Formula	Symmetry	Case	experiment	Method	Remark	Result
gamma-copper(I) iodide	-	-	density = 5.62 g/cm³ (marshite, 298 K), cohesive energy = 2.66 eV per atom (heats of formation)	r2SCAN+rVV10	-	density 5.91 g/cm³; energy above competing phases 26 meV/atom; cohesive energy 2.96 eV/atom
Bi2Pt2O7	Fd-3m	-	-	DFT-r2SCAN	-	net moment 0.00 μB per atom
1T-nickel ditelluride	P-3m1	-	-	DFT-PBE	-	net moment 0.00 μB per atom
Tl3AsS3	R3m	-	-	a search for surface states (r2SCAN+rVV10)	-	theoretical part of the gap that surface states fill 0.00 eV; theoretical reach of filled surface states into the gap 0.00 eV; theoretical reach of empty surface states into the gap 0.00 eV
Ba2GaSbO6	Fm-3m	-	-	r2SCAN+rVV10	-	density 7.20 g/cm³; energy above competing phases -53 meV/atom; cohesive energy 5.25 eV/atom
Cu2HgS2	C2/m	-	-	DFT-r2SCAN	-	density 6.85 g/cm³; cohesive energy 3.03 eV/atom
hexagonal close-packed lutetium	-	(0001)-oriented surface	Lu (P63/mmc): work function = 3.3 eV (experimental value quoted from Michaelson's 1977 compilation)	DFT-PBE	-	work function 3.41 eV
Ga3InAsP3 (thickness 0.92 um, dopant conc. 1E+15 cm-3)	-	-	-	DFT-PBEsol	-	energy above the binaries 41.4 meV per atom
tungsten trioxide	I-42d	-	WO3 (α): formation enthalpy = -842.9 kJ/mol, or -2.184 eV/atom (298 K)	r2SCAN+rVV10	-	energy of formation -2.29 eV per atom
Ga-doped Si (10^19.47 cm⁻³) grown at 900 °C	-	-	-	our DFT code (r2SCAN)	an upper limit	log10 of the compensating charge per cm³ 12
zirconium nickel silicide ZrNi2Si2	I4/mmm	-	-	a learned potential	-	height above the crystal of the lowest other structure that a search finds, as a learned potential, and not DFT, relaxes both 20 meV per atom
D022 NbNi3	-	-	NbNi3 (δ): formation enthalpy = -130 kJ/mol	r2SCAN+rVV10	-	energy of formation -0.28 eV per atom
titanium niobium germanide Ti3Nb2Ge3	P63/mcm	temperature: 1600	-	PET-MAD, by classical dynamics	-	mean linear thermal expansion from 300 K to 1600 K in dynamics under a universal potential 9.4 10⁻⁶/K
EuCo2GeSi	I4mm	(0 0 1)-oriented surface	-	RPBE	-	adsorption energy of N by RPBE -0.98 eV
CsLaRu4P4	P4/mmm	-	-	DFT-PBE	-	density 6.44 g/cm³; energy above competing phases -12 meV/atom; cohesive energy 5.45 eV/atom; states at Fermi level 0.35 per eV per atom
Hf4IrTl intermetallic	P4/mmm	(1 0 3)-oriented surface	-	DFT-r2SCAN	-	work function 4.22 eV
HfSb2	Pnnm	(010) surface	-	DFT-r2SCAN	-	surface energy 0.88 J/m²
MoSe2 (dopant: Nb, doping density: 10^20.7/cm³, growth: 1100 °C at anion share 0.7)	-	-	-	VASP (PBEsol with hybrid band edges)	in holes, at the solubility limit	log10 of the doping limit per cm³ 20.77
Pb2MgTeO6	Fm-3m	-	-	r2SCAN+rVV10	-	density 8.74 g/cm³; energy above competing phases -11 meV/atom; cohesive energy 4.45 eV/atom
PuPd2 intermetallic	I4/mmm	-	-	DFT-PBEsol	-	volume 18.9 Å³ per atom
impurity atom of barium in the GaN lattice	-	-	-	VASP (PBE+U)	-	level above the valence edge 1.216 eV; barrier to hole capture 0.321 eV; log10 of the hole capture coefficient -9.07 cm³/s; luminescence energy 1.60 eV
rhombohedral CsGeCl3	R3m	-	-	r2SCAN+rVV10	-	net moment 0.00 μB per atom
InP: the InP(110) surface with 1 Cl, 1 S and 2 H added, structure 77328b	-	-	-	DFT-r2SCAN	-	energy from the start -1.20 eV
Al/Ge co-doped 4H-SiC (N_Al = 10^20.1 cm⁻³, N_Ge = 10^19.8 cm⁻³, T_growth = 1525 °C, anion share = 1)	-	-	-	our DFT code (r2SCAN)	-	log10 of the holes per cm³ 19.57; log10 of the compensating charge per cm³ 15.25; supersaturation 0.102 eV